Computed values

Crystal, Symmetry, Functional, Remark, Result, observed
CaMg2N2, "P-3m1, trigonal", the RPA on formation and cohesion (on PBEsol's orbitals), -, formation energy by the RPA -0.92 eV per atom; cohesive energy by the RPA 3.70 eV per atom, -
LaBi2, "Cmcm, orthorhombic", the RPA on formation and cohesion (on PBEsol's orbitals), -, formation energy by the RPA -0.81 eV per atom, -
Mg5I2O12, R-3, the RPA on formation and cohesion (on PBEsol's orbitals), -, formation energy by the RPA -1.75 eV per atom; cohesive energy by the RPA 3.74 eV per atom, -
NiAs-type CoSb, "P6_3/mmc, hexagonal", the RPA on formation and cohesion (on PBEsol's orbitals), from ferromagnetic hcp Co, formation energy by the RPA -0.17 eV per atom, "formation enthalpy = -39.2 kJ/mol, or -0.203 eV per atom (at 298 K, by direct synthesis calorimetry)"